formula; space group; system; expt.; theory; remark; volume [Å³/atom]
Sc4Co7Ge6; Im-3m; -; -; DFT-LDA; -; 13
CdHgCl4; P-4m2; -; -; PBE+D3(BJ); -; 26
Fe3Co10Pt; P3m1; -; -; PET-OMat-S (machine-learned potential); -; 11
cubic PbTiO3; -; -; PbTiO3 (P4mm): volume = 12.68 Å³/atom (298 K, diffraction); GGA-PBEsol; -; 12
ScAgO3; P63cm; at 4 GPa; -; TPSS; -; 12
Si2CGe; Cm; +2.4% biaxial strain in the (010) plane; -; GGA-PBEsol; -; 15
Cs2PbSnBr6; P4/mmm; +1.2% uniaxial strain along [100]; -; GGA-PBE; -; 43
Sn2Pb4C3Ge3; P3m1; -; -; PET-MAD-S 1.6 (machine-learned potential); doubtful: it relaxed to a cell whose proportions differ from the given one's by over 8%; 24
Mg; Im-3m; -; Mg (P63/mmc): volume = 23.79 Å³/atom (diffraction); GGA-PBEsol; -; 22
BaAu5; P6/mmm; -; volume = 21.23 Å³/atom (diffraction); GGA-PBE; -; 23
LaCuS2; P21/c; +1% uniaxial strain along [010]; unstrained LaCuS2 (P21/c): volume = 20.70 Å³/atom (diffraction); GGA-PBEsol; -; 20
NaNbSe2; P63/mmc; -; volume = 20.10 Å³/atom (diffraction); MACE-MPA-0 (machine-learned potential); -; 21
SrCaCu2Sb2; P-3m1; -2% uniaxial strain along [0001]; -; GGA-PBE; -; 25
KSbS2; C2/c; -; -; GGA-PBEsol; -; 29
NaCl-type RbCl; -; -; volume = 35.60 Å³/atom (diffraction); MACE-MPA-0 (machine-learned potential); -; 37
Sn2Ge3SiN8; Cm; -; -; GGA-PBEsol; -; 11
B2NAs; P3m1; -; -; GFN1-xTB (tight binding); -; 10
antifluorite Na2S; Fm-3m; -; volume = 23.39 Å³/atom (diffraction); MACE-MPA-0+D3(BJ) (machine-learned potential); -; 23
MoCSi; I4mm; -; -; r²SCAN; -; 13
CdPtInPb; F-43m; -; -; GGA-PBEsol; -; 21
Mg3Lu; Pm-3m; -; -; r2SCAN+rVV10; -; 24
Hg3ZnSe2TeS; Pm; -1% biaxial strain in the (001) plane; -; Stillinger-Weber (force field); -; 27
ScInGa2O6; R3; -1% biaxial strain in the (0001) plane; -; PET-OMAD-S (machine-learned potential); -; 11
BaInP; I41md; -; -; GGA-PBEsol; -; 29
CsMnSe2O8; C2; -; -; PBE+U; -; 19
BaPbTiSnO6; F-43m; -2.4% uniaxial strain along [001]; -; GGA-PBE; -; 13
Mn3Co3Sn2; P4mm; -; -; GGA-PBEsol; not the ground state; 13
W2Mo; P-3m1; -; -; r²SCAN; -; 16
Au; Fm-3m; -; volume = 16.96 Å³/atom (diffraction); r²SCAN; -; 18
TiNbVN3; C2/c; -; -; GGA-PBE; -; 10
Ta2Nb2AsP3; C2; -2% uniaxial strain along [010]; -; GGA-PBEsol; -; 16
HfSiO4; P2; -; HfSiO4 (I41/amd): volume = 10.73 Å³/atom (diffraction); SevenNet-l3i5 (machine-learned potential); -; 19